DFT results

compound, symmetry, case, functional, remark, result, experimental value
L12 FePt3, Pm-3m, -1.6% biaxial strain in the (001) plane, r²SCAN, not the ground state, calculated band-gap energy 0.0 eV, -
MgAg₂Cu, I4/mmm, +2.4% biaxial strain in the (110) plane, HSE12s, -, volume 17 Å³/atom, -
hexagonal CdTe, -, +1.5% shear strain between [11-20] and [1-100], r²SCAN, without LO-TO splitting, highest phonon wavenumber at q = 0 (without LO–TO splitting) 142 cm^-1, unstrained CdTe (F-43m): highest zone-centre phonon 141 cm⁻¹ (Raman scattering)
Cu₂ZnGeTe₄, I-42m, -1.5% uniaxial strain along [100], HSE06, -, calculated band-gap energy 0.5 eV, -
ZrTiSi, I4/mmm, -1.2% biaxial strain in the (001) plane, v2-sregTM, -, N(E) within ~0.2 eV of E_F 0.891 states/eV per atom, -
ZrGa₂, P6/mmm, +1.5% shear strain between [0001] and [11-20], LDA, without LO-TO splitting, highest phonon wavenumber at q = 0 (without LO–TO splitting) 310 cm^-1, -
InAlP₂, P3m1, -2.25% uniaxial strain along [0001], GW (G0W0 from r2SCAN), -, calculated min. direct gap 2.505 eV, "In0.5Al0.5P (zincblende random alloy, F-43m): smallest direct gap 2.6 eV (film, low-temperature optical absorption)"
LaPtAl3, I4mm, -, TPSS, -, N(E) within ~0.2 eV of E_F 0.506 states/eV per atom, -
SrGaB₂O₆, R-3, +0.5% biaxial strain in the (0001) plane, r²SCAN, without LO-TO splitting, highest phonon wavenumber at q = 0 (without LO–TO splitting) 1230 cm^-1, -
Ti₃HfCN₃, I4mm, -, HSE06, -, calculated band-gap energy 0.0 eV, -
RbPbIrH₆, P3m1, -, PBEsol, -, static dielectric constant 20, -
Zn₂STe, R3m, +5.4% shear strain between [0001] and [1-100], PET-OMat-S (machine-learned potential), -, strain energy E_s 4.999 meV/atom; shear stress 1.223 GPa, -
Cs2KMoF6, Fm-3m, -, HSE06, -, highest phonon frequency at q = 0 for the cell used in the calculation 523.5 cm^-1, -
SrSnO₃, R-3, -, r²SCAN, -, volumetric mass density 5.741 g/cc; mean nearest-neighbour distance 2.139 Å; cell parameter a 5.610 Å; unit-cell parameter c 16.20 Å; avg. distance from Sr to its 6 NNs 2.533 Å, "SrSnO3 (orthorhombic, Pnma): density 6.56 g/cm³ (powder, X-ray density)"
Sr2AuP, Fm-3m, -, mTASK, -, harmonic mean of the directional hole effective masses 0.217 m_e, -
BaS₂O₆, R3, -, LDA, -, calculated band-gap energy 5.5 eV, -
MgHg₃Te₄, P-4m2, -, PBEsol, -, lowest zone-center optical phonon frequency (negative if imaginary) 20.28 cm^-1, -
Cd₄HgTe₅, R3m, at 8 GPa, AM05, -, volume 30 Å³/atom, -
CdGa2O4, Imma, -, r2SCAN+D4, -, electron effective mass m* 0.22 m_e, -
ZnInAlSe3Te, P1, -, evGW@r2SCAN, -, calculated band-gap energy 2.6 eV, -
Pd₂CuZn, C2/m, -, PBEsol, -, v_t (polycrystal) 2.295 km/s; Debye temperature from elastic constants 322.4 K, -
MoB₃, R-3m, -, LDA, -, N(E) within ~0.2 eV of E_F 0.115 states/eV per atom, -
CaRuNiSi2, I-4m2, -, PBEsol, -, (ρλ)_ab 16.59 10⁻¹⁶ Ω m²; ρ_0λ along c 12.98 10⁻¹⁶ Ω m²; polycrystalline Poisson's ratio ν (Hill average) 0.242; polycrystalline P-wave velocity 6.554 km/s; v_t (polycrystal) 3.825 km/s; Debye temperature from elastic constants 505.1 K, -
Cd2Nb2O7, Fd-3m, -, r²SCAN, -, calculated min. direct gap 3.015 eV, -
LiCo₂Ge, I4/mmm, -, LDA, -, N(E) within ~0.4 eV of E_F 0.843 states/eV per atom, -
Be₂ZnSe₃, Cc, -, r²SCAN, -, calculated min. direct gap 3.398 eV, -
TaNi₂, P6/mmm, -, r2SCAN+rVV10, -, formation energy per atom -0.1 eV per atom, -
Cs₂TeCl₄I₂, I4/mmm, at 3 GPa, HSE06, -, calculated band-gap energy 2.0 eV, -
MgTiN₂, I4₁/amd, -, PBEsol, -, lowest zone-center optical phonon frequency (negative if imaginary) -121.1 cm^-1, -
Ag2CuIn, P4/mmm, -, HSE06, -, formation energy per atom 0.0 eV per atom, -
NiSi, P6₃/mmc, -, GFN1-xTB (tight binding), -, volume 16 Å³/atom, NiSi (Pnma): volume 12.09 Å³/atom (diffraction)
CdCl₃, C2, -, HSE06, -, volume 37 Å³/atom, -